Simulation summary

HSEsol predicts that Ga3 O8 Sc1 Zn2 (R-3m, #166) has a computed band gap of 4.04 eV. r²SCAN predicts that Nb1 Ta1 W12 (Cmmm, #65) has a computed band gap of 0.00 eV. GGA-PBEsol predicts that the In1 Pd2 Sb1(100) surface (Pmn21, #31) (5.9 Å film) has a density of states within about 0.2 eV of the Fermi level of 0.557 states/eV per atom. GGA-PBE gives Al1 Cr4 Cu1 S8 (I-4m2, #119) a largest spin moment on one atom of 2.669 μB. In the lab, Al1 Cr4 Cu1 S8 (orthorhombic distorted breathing pyrochlore, Imm2) shows an ordered moment of 2.2 μB (for Cr, 2 K, powder neutron diffraction). HSE06+D3(BJ) predicts that the (10-10) surface of wurtzite AlN (P63mc) (13.5 Å film) has an electron affinity of 2.59 eV. Experiment gives AlN (wurtzite, P63mc) an electron affinity of 1.9 eV (298 K). GGA-PBEsol predicts that the B2 Sc1 V1(010) surface (P21/m, #11) (4.6 Å film) has a computed band gap of 0.00 eV. GGA-PBEsol predicts that RbLaMg2O4 (P4/mmm) has a volume of 15.2 Å³ per atom. GGA-PBEsol gives the neutral aluminum vacancy (V_Al) (site 2 of 5) in Al7 Ga1 N8 (Pmm2, #25) (32-atom cell) (remark: doubtful: the moment doesn't fit the electron count, so bands are partly filled on this k-mesh) a net spin moment of the cell of 2.499 μB and a largest spin moment on one atom of 0.448 μB.